## HfZrN2Br2, sheet, uniaxial ΔL/L0 = +3% along the in-plane direction orthogonal to a shortest lattice vector
PBEsol results
ionization energy: 6.24 eV

## AlCoO3 (space group Pm-3m)
SevenNet-l3i5 (machine-learned potential) results
remark: without LO-TO splitting
top optical phonon: 666 cm-1

## high quartz (silicon dioxide), uniaxial [0001] strain of -0.5%
Vashishta (force field) results
volume: 13.3 Å³/atom
lab value: unstrained SiO2 (P6222): volume = 13.23 Å³/atom (diffraction)

## germanium oxide (GeO2) (space group C222_1)
PBEsol results
density: 3.539 g/cm³
mean distance to the nearest neighbour: 1.741 Å
lattice constant a: 5.034 Å
lattice constant b: 9.021 Å
lattice constant c: 8.648 Å
mean distance from the Ge site to its 4 nearest neighbours: 1.748 Å
lab value: GeO2 (rutile structure, P42/mnm): density = 6.279 g/cm³ (298 K)

## Cd2HgS3 (space group P3m1)
GW (G₀W₀@PBE) results
calculated band gap: 0.74 eV

## W12Pt2AgAl (space group P2/m)
EAM (force field) results
lowest optical phonon at the zone centre (negative if imaginary): 87.80 cm⁻¹

## HfNb5CN5 (space group P3m1), under 8 GPa pressure
MACE-MPA-0 (machine-learned potential) results
volume: 10.9 Å³/atom

## rhombohedral LaGaO3 (space group R-3c), -1.2% biaxial strain in the (0001) plane
PBE results
calculated band gap: 3.52 eV
lab value: unstrained LaGaO3 (Pnma): band gap = 4.4 eV

## MnFe2Al (space group I4/mmm), (100) in-plane biaxial strain of -1%
PBEsol results
largest spin moment on one atom: 2.117 μB
energy relative to the unstrained cell: 3.606 meV/atom
mean in-plane stress, positive in tension: -5.338 GPa

## MnBi (space group P63/mmc), spins ferromagnetic
r2SCAN results
net moment: 1.89 μB/atom
lab value: MnBi (low-temperature phase (LTP), P63/mmc): saturation moment per atom = 1.9 μB (low temperature, approximate, magnetometer)

## BST 50/50 (BaSrTi2O6) (space group R3m)
PBE results
volume: 12.8 Å³/atom

## CuCo2Ni (space group Pmm2)
vdW-DF-C09 results
density of states within about 0.2 eV of the Fermi level: 1.087 states/eV per atom
mean Fermi velocity: 2.477 10⁵ m/s
spin polarisation near the Fermi level: -69.49 %
largest spin moment on one atom: 1.583 μB

## ferberite (iron(II) tungstate) (space group P2/c), non-spin-polarized
PBE results
energy relative to the ferromagnetic start: 714.9 meV per Fe atom

## L12 Ni3Mn (space group Pm-3m), +0.5% biaxial strain in the (111) plane
PBEsol results
volume: 10.8 Å³/atom
lab value: unstrained Ni3Mn (Pm-3m): volume = 11.60 Å³/atom (diffraction)

## ScLu2AlO6 (space group R3)
SevenNet-0 (machine-learned potential) results
volume: 11.7 Å³/atom

## AgCo5Sn2 (space group Pm)
MACE-MPA-0 (machine-learned potential) results
lowest optical phonon at the zone centre (negative if imaginary): 68.02 cm⁻¹

## Pb3SSeTe (space group I4mm)
PET-OMat-S (machine-learned potential) results
remark: without LO-TO splitting
top optical phonon: 179 cm-1

## Co2NiSi6 (space group P-3m1)
LDA results
lattice constant a: 3.753 Å
lattice constant c: 9.154 Å
density: 5.132 g/cm³
mean distance to the nearest neighbour: 2.272 Å

## Sn2GeSiO8 (space group Pm), (001) in-plane biaxial strain of +0.75%
PBEsol results
lattice constant a: 4.537 Å
lattice constant b: 3.038 Å
lattice constant c: 9.089 Å
density: 6.179 g/cm³
mean distance to the nearest neighbour: 1.903 Å
shortest distance from O to its first shell of neighbours: 1.756 Å

## IrPt2PdSi4 (space group Pm)
PET-OMAD-S (machine-learned potential) results
bulk modulus: 192 GPa

## MgCdZn4O6 (space group P2/m), (001) in-plane biaxial strain of -1.6%
PBEsol results
volume: 10.1 Å³/atom

## AlCu (space group Pm-3m)
PBEsol results
remark: doubtful: it includes the strain energy of another functional's geometry
energy relative to the P-1 structure: 70.20 meV/atom

## WCu (space group R-3m), at the lattice parameters of WNi
r2SCAN results
density of states within about 0.2 eV of the Fermi level: 0.586 states/eV per atom
mean Fermi velocity: 5.854 10⁵ m/s

## elpasolite K2NaFeF6
PBE+U results
lattice constant a: 8.460 Å
lab value: a = 8.323 Å (elpasolite, X-ray diffraction)